Computed values

Calculations on 15R-ZnS (R3m, no. 160) (-3.6% strain applied along the [11-20] axis) with PBEsol yield a cell volume per atom of 18.9 Å³ per atom. Experimentally, unstrained ZnS (15-layer polytype, R3m) has a volume of 19.85 Å³/atom (diffraction).
Calculations on the gallium aluminum nitride Ga2AlN3 (P3m1, no. 156) with PET-OMat-S (machine-learned potential) yield a frequency of the lowest Γ-point optical mode (negative values denote imaginary frequencies) of 124.6 cm-1.
With r2SCAN, we obtain for intermetallic Cu3Ni5 (I4/mmm, no. 139) a calculated band gap Eg of 0.00 eV.
Calculations on Cd1 Pb3 Se2 Te2 (R3m, no. 160) (sheared by +0.75% between the [11-20] and [1-100] axes) with PBE yield a hole effective mass (harmonic mean over directions) of 0.324 m_e, an E(ε) − E(0) of 0.085 meV atom⁻¹ and a shear stress σs of 0.121 GPa.
With LDA, we obtain for a 2D slab of Hf1 S1 Se1 (biaxial strain ε∥ = +1.5%) a hole effective mass (harmonic mean over directions) of 0.188 m_e, an E(ε) − E(0) of 4.616 meV atom⁻¹ and an avg. in-plane σ2D (tension > 0) of 1.347 N/m.
With PBE+D3, we obtain for GaAlO3 (R3c) (-3% biaxial strain in the (0001) plane, other dimensions held) a hole effective mass (harmonic mean over directions) of 1.429 m_e.
Calculations on a 2D slab of Cl1 In1 O1 with BLYP yield a calculated band gap Eg of 2.19 eV.
Calculations on Ge1 O4 Sn1 (Cmmm, no. 65) (uniaxial [010] strain of +1.5%, laterally clamped) with rigid-ion Morse (force field) yield an E(ε) − E(0) of 3.474 meV atom⁻¹ and a uniaxial stress σ (positive in tension) of 6.814 GPa.
Calculations on Co3 Ge1 Pt1 S2 (R-3m, no. 166) with MACE-MPA-0 (machine-learned potential) (remark: without LO-TO splitting) yield an ω_max(Γ) of 352 cm-1.
With PBE, we obtain for the magnesium zinc oxide MgZn2O3 (Cm, no. 8) (biaxial ε∥ = +1%, (001) plane) a calculated band gap Eg of 1.39 eV. Measurements on MgZn2O3 (alloy, P63mc) find a band gap of 3.99 eV (film, optical transmission).
Calculations on the gallium aluminum phosphide Ga3AlP4 (Amm2, no. 38) (at 3 gigapascals) with PBE+D3 yield a hole effective mass (harmonic mean over directions) of 0.243 m_e.
Calculations on the tantalum niobium carbide TaNb3C4 (Pm-3m, no. 221) with PBE yield a cell volume per atom of 11.3 Å³ per atom.
With SevenNet-l3i5 (machine-learned potential), we obtain for a sheet of VTe2 an average in-plane Young's modulus Y2D of 23.72 N/m.
Calculations on the titanium nitride TiN (+1% strain applied along the [001] axis) with MEAM (force field) yield a cell volume per atom of 9.6 Å³ per atom. In the lab, unstrained TiN (Fm-3m) shows a volume of 9.51 Å³/atom (diffraction).
With GLLB-SC, we obtain for cubic perovskite BaTiO3 (biaxial ε∥ = -1.5%, (110) plane) a calculated minimum direct band gap of 3.706 eV. When unstrained BaTiO3 (Pm-3m) is measured, the band gap is 3.41 eV (thermal gap from high-temperature equilibrium conductivity (above 600 C), conductivity minimum vs PO2).
Calculations on Al1 B3 N4 (Pmm2, no. 25) (at 3 gigapascals) with PBE+D3(BJ) yield an a-axis length of 2.628 Å, a cell length b of 6.194 Å, a unit-cell parameter c of 4.692 Å, a crystallographic density Dx of 2.509 g/cm3, a mean nearest-neighbour distance of 1.495 Å and a minimum first-shell distance around B of 1.362 Å.
With r2SCAN, we obtain for the titanium germanide Ti5Ge3 (P63/mcm, no. 193) (uniaxial [1-100] strain of -3%, laterally clamped) an average DOS within approximately ±0.4 eV of the Fermi level of 0.640 states/eV per atom.
With PBE, we obtain for Pb2Zr2N3F3 (Pmmm) a formation energy from the elements of -1.48 eV atom⁻¹.
With PET-OMAD-S+D3(BJ) (machine-learned potential), we obtain for In3GaSe3S (P3m1) (+0.5% biaxial strain in the (0001) plane) a cell volume per atom of 25.8 Å³ per atom.
With PET-OMAD-S (machine-learned potential), we obtain for Co8 Ge3 Si1 (P-6m2, no. 187) (at 7.5 gigapascals) a cell volume per atom of 10.5 Å³ per atom.
With PBEsol, we obtain for Ge1 Nb1 Ni2 (Pmmn, no. 59) a formation energy from the elements of -0.32 eV atom⁻¹.
With LDA, we obtain for the lead aluminum tin oxide PbAl2SnO6 (P4/mmm, no. 123) (using the PbTi2SnO6 cell parameters) a mean nearest-neighbour distance of 2.070 Å and an average of the 6 shortest interatomic distances from the Al site of 1.944 Å.
With MACE-MPA-0 (machine-learned potential), we obtain for C3 Si2 Sn1 (P3m1, no. 156) an elastic constant C44 of 93.48 GPa.
With PBE+D3(BJ), we obtain for InGaSSe (R3m) (-0.8% biaxial strain in the (0001) plane) an ε⊥ (normal to the (0001) plane) of 0.512 %.
With PBEsol, we obtain for manganochromite (MnCr2O4) (remark: not the ground state) a maximum local spin moment of 3.837 μB.
Calculations on the barium strontium hafnium oxide BaSrHf2O6 (P4/mmm, no. 123) (biaxial ε∥ = -0.8%, (001) plane) with PBE yield a cell volume per atom of 14.5 Å³ per atom.
With PBEsol, we obtain for a sheet of CdMnCl4 (+2.4% biaxial strain in its plane) a mean nearest-neighbour distance of 2.555 Å, a height difference Δz between the highest and lowest atoms of 2.744 Å, a minimum first-shell distance around Mn of 2.535 Å and a longest Mn bond length in the first coordination shell of 2.549 Å.
With GW (G0W0@PBEsol), we obtain for anatase TiO2 (I41/amd) (+3% biaxial strain in the (100) plane) a calculated minimum direct band gap of 4.000 eV. In the lab, unstrained TiO2 (anatase, I41/amd) shows a smallest direct gap of 3.5 eV.
With LDA, we obtain for intermetallic FePtNi (P3m1, no. 156) (biaxial ε∥ = +2%, (0001) plane) a calculated band gap Eg of 0.00 eV.
With LDA, we obtain for post-perovskite NaMgF3 a cell volume per atom of 10.4 Å³ per atom. Experimentally, NaMgF3 (Pnma) has a volume of 11.17 Å³/atom (125 K, diffraction).
With PBEsol, we obtain for scrutinyite-type SnO2 a crystallographic density Dx of 6.957 g/cm3, a mean nearest-neighbour distance of 2.045 Å, an a-axis length of 4.752 Å, a cell length b of 5.759 Å, a unit-cell parameter c of 5.258 Å and an average of the 6 shortest interatomic distances from the Sn site of 2.078 Å. In the lab, SnO2 (Pbcn) shows a = 4.714, b = 5.727, c = 5.214 Å (powder, X-ray diffraction, on the paper's own axes). In the lab, SnO2 (tetragonal, hexagonal or orthorhombic) shows a density of 6.95 g/cm³.
With PBE+D3(BJ), we obtain for Al3 As2 P1 (P3m1, no. 156) a cell volume per atom of 21.9 Å³ per atom.